{"formula": "beta-TaNO", "sg": "P21/c", "case": "+1% biaxial strain in the (001) plane", "observed": "unstrained TaNO (P21/c): smallest direct gap = 2.67 eV (powder, optical)", "xc": "DFT-HSE06", "calculated smallest direct gap [eV]": 3.294}
{"formula": "CaZn2As2", "sg": "P-3m1, no. 164", "xc": "DFT-PBEsol", "calculated smallest direct gap [eV]": 0.437}
{"formula": "KNa2LaI6", "sg": "R3", "xc": "DFT-r2SCAN", "calculated smallest direct gap [eV]": 3.591}
{"formula": "Sr2AgAuO4", "sg": "C2/m, no. 12", "xc": "DFT-r2SCAN", "calculated smallest direct gap [eV]": 1.858}
{"formula": "TiSi3C4", "sg": "Amm2, no. 38", "case": "+0.75% uniaxial deformation along [010]", "xc": "WC", "calculated smallest direct gap [eV]": 1.580}
{"formula": "SnSi2Ge3", "sg": "I-4m2, no. 119", "case": "[001] axis strained by +2%, remaining dimensions unchanged", "xc": "DFT-HSE06", "calculated smallest direct gap [eV]": 0.839}
{"formula": "ScZn2SbSO5", "sg": "P1, no. 1", "xc": "DFT-HSE06", "calculated smallest direct gap [eV]": 2.998}
{"formula": "BaCaIn2AsP", "sg": "C2/m, no. 12", "xc": "M05-2X", "calculated smallest direct gap [eV]": 2.440}
{"formula": "LiS2", "sg": "P21/c, no. 14", "xc": "DFT-HSE06", "calculated smallest direct gap [eV]": 1.464}
{"formula": "LiScAuTl", "sg": "F-43m, no. 216", "xc": "DFT-r2SCAN", "calculated smallest direct gap [eV]": 1.043}
{"formula": "K2PdO3", "sg": "C2/m", "xc": "B1WC", "calculated smallest direct gap [eV]": 2.119}
{"formula": "GeSi5", "sg": "I-4m2, no. 119", "case": "-3% uniaxial deformation along [110]", "xc": "DFT-PBEsol", "remark": "doubtful: the gap is so narrow that the bands may be crossed or inverted", "calculated smallest direct gap [eV]": 0.408}
{"formula": "HgZnC4N4S4", "sg": "I-4", "xc": "DFT-PBEsol", "calculated smallest direct gap [eV]": 2.959}
{"formula": "ordered Ge0.25Si0.75", "sg": "Pmmn, no. 59", "case": "(001) in-plane biaxial strain of -1.5%", "xc": "GFN1-xTB (tight binding)", "calculated smallest direct gap [eV]": 0.546}
{"formula": "CuGaCl4", "sg": "I-4, no. 82", "xc": "HSEsol", "calculated smallest direct gap [eV]": 4.001}
{"formula": "Mg2Zn6S5Se3", "sg": "P3m1, no. 156", "case": "fixed Cd2Zn6S5Se3 cell", "xc": "DFT-HSE06", "calculated smallest direct gap [eV]": 2.680}